[PBEsol] hafnium oxide (Pca2₁), +3% shear strain between [100] and [010]: mean distance to the nearest neighbour = 2.058 Å, shortest distance from O to its first shell of neighbours = 2.023 Å, longest distance from O to its first shell of neighbours = 2.248 Å
[r2SCAN] Zr₃PtS₈ (zirconium platinum sulfide) (R3̄m), -3% biaxial strain in the (11-20) plane, other dimensions held (remark: doubtful): electron effective mass = 0.42 electron masses
[RPBE] Ba-Pt-Al compound BaPtAl (P6̄m2): density of states within about 0.2 eV of the Fermi level = 0.898 states/eV per atom
[r2SCAN] chromium nitride (I4/mmm), -2.4% biaxial strain in the (001) plane: calculated band gap = 0.00 eV
[PBE] HfZrTi₂Si₈ (hafnium zirconium titanium silicide) (C222), +3.6% shear strain between [100] and [001]: density of states within about 0.4 eV of the Fermi level = 0.353 states/eV per atom, energy relative to the unstrained cell = 6.155 meV/atom, shear stress = 3.580 GPa
[WC] Na₂PdC₂ (sodium palladium carbide) (P3̄m1) (remark: doubtful): hole mass (harmonic mean over directions) = 0.756 m_e
[PBE] MoPdGe₂ (molybdenum palladium germanide) (P2₁): calculated band gap = 0.00 eV
[revPBE+D3(BJ)] PbSnPSb (R3m) (remark: without LO-TO splitting): highest zone-center phonon = 356 cm⁻¹
[GW (G0W0 from PBE)] InGaS2 (P-6m2): calculated smallest direct gap = 1.944 eV
[AM05] Ta₂NbWO₈ (tantalum niobium tungsten oxide) (C2/m): density of states within about 0.4 eV of the Fermi level = 0.454 states/eV per atom
[r2SCAN] Cu2SiO4 (I-42m) (remark: not the ground state): lattice constant a = 5.072 Å, lattice constant c = 6.218 Å, density = 4.550 g/cm³, mean distance to the nearest neighbour = 1.727 Å
[PET-OMAD-S+D3(BJ) (machine-learned potential)] BeCd₄Se₂Te₃ (Cm), +1% uniaxial strain along [001]: energy relative to the unstrained cell = 0.231 meV/atom, uniaxial stress, positive in tension = 0.284 GPa
[PBE] manganese selenide (P6₃/mmc), +0.5% biaxial strain in the (10-10) plane: calculated band gap = 0.00 eV; vs measured: unstrained MnSe (NaCl type, Fm-3m): band gap 2.5 eV
[PET-OMat-S (machine-learned potential)] Mo-Co-Cd-Al compound MoCoCdAl₉ (P6̄m2): elastic constant C44 = 18.52 GPa, Poisson's ratio (Hill average) = 0.370, longitudinal speed of sound in a polycrystal = 4.585 km/s, transverse speed of sound in a polycrystal = 2.086 km/s, elastic Debye temperature = 273.6 K
[LDA] SbVP₂I₂ (P6̄m2): density of states within about 0.2 eV of the Fermi level = 0.579 states/eV per atom
[PBEsol] fluorite calcium fluoride, at 2.5 GPa: electron effective mass = 0.55 electron masses
[LDA] NdAlGe (neodymium aluminum germanide) (I4₁md), -1.2% biaxial strain in the (001) plane: magnetic moment = 1.16 μB per atom; vs measured: unstrained NdAlGe (tetragonal LaPtSi type, I41md): saturation moment per atom 0.9367 μB (1.8 K, high-field magnetisation)
[PBE+U] Ag₂Mn₃VO₈ (silver manganese vanadium oxide) (P31c): formation energy = -1.64 eV per atom
[PBEsol] BaGaBO3Cl2 (P63/m): electron effective mass = 0.49 electron masses
[PBEsol] LuNi2B2C (I4/mmm), -0.75% uniaxial strain along [110]: mean transverse strain = 0.177 %
[vdW-DF] MgZnSn₂O₆ (magnesium zinc tin oxide) (Pm), +1.5% uniaxial strain along [010] (remark: doubtful): hole mass (harmonic mean over directions) = 1.084 m_e
[PBEsol] Zr6NiTe2 (P-62m): density = 7.754 g/cm³, mean distance to the nearest neighbour = 2.788 Å, lattice constant a = 7.632 Å, lattice constant c = 3.656 Å, mean distance from the Ni site to its 6 nearest neighbours = 2.587 Å
[PBE+D4] diamond (carbon), -1.5% biaxial strain in the (111) plane: calculated band gap = 4.57 eV; vs measured: unstrained C (diamond, Fd-3m): band gap 5.45 eV
[AM05] Nb₄CN₃ (Cmmm), +3.38% shear strain between [001] and [010]: density of states within about 0.2 eV of the Fermi level = 0.403 states/eV per atom